First-principles data

When orthorhombic manganese germanium nitride is calculated with HSE06, the calculated maximum gap around the Fermi energy is 2.813 eV, the calculated energy separation between the highest filled and lowest empty states is 2.813 eV and the highest spin moment of any atom is 4.167 μ_B. Experimentally, it has a band gap of 2.5 eV (powder, diffuse reflectance) and an ordered moment of 3.5 μB (for Mn, 298 K).

We ran PBEsol+D3 on a neutral Li vacancy (12-fold site) in Li10N3Br (space group P-6m2) (28-atom cell) and found that its calculated maximum gap around the Fermi energy is 1.129 eV and its calculated energy separation between the highest filled and lowest empty states is 0.037 eV.

When Au_Cu in delafossite copper indium oxide (space group R-3m) (1 of 7 replaced) is calculated with HSE06, the calculated maximum gap around the Fermi energy is 1.609 eV and the calculated energy separation between the highest filled and lowest empty states is 1.609 eV.

When Cd8S5SeTe2 (space group Pmm2) is calculated with HSE06, the calculated maximum gap around the Fermi energy is 1.395 eV and the calculated energy separation between the highest filled and lowest empty states is 1.395 eV.

We ran HSE06 on Ag_Nb in wolframite-type scandium niobate (1 of 4 replaced) and found that its calculated maximum gap around the Fermi energy is 2.350 eV and its calculated energy separation between the highest filled and lowest empty states is 2.257 eV. When undoped ScNbO4 (monoclinic wolframite-type, P2/c) is measured, the band gap is 4.8 eV (powder, UV-vis diffuse reflectance).

We ran PBEsol on a nanosheet of HfSn4S9Se and found that its calculated maximum gap around the Fermi energy is 0.476 eV and its calculated energy separation between the highest filled and lowest empty states is 0.476 eV.

We ran N12 on Sn substituting for Nb in Ba4Nb2O9 (space group P63/m) (1 in 4) and found that its calculated maximum gap around the Fermi energy is 3.760 eV and its calculated energy separation between the highest filled and lowest empty states is 0.000 eV.

When Cd_Bi (site 3 of 4) in triclinic Bi4Sb2S2Te7 (space group P1) (1 of 8 replaced) is calculated with HSE06+D3(BJ) (remark: doubtful: the k-mesh, or the interpolation on it, may be too coarse), the calculated maximum gap around the Fermi energy is 0.568 eV.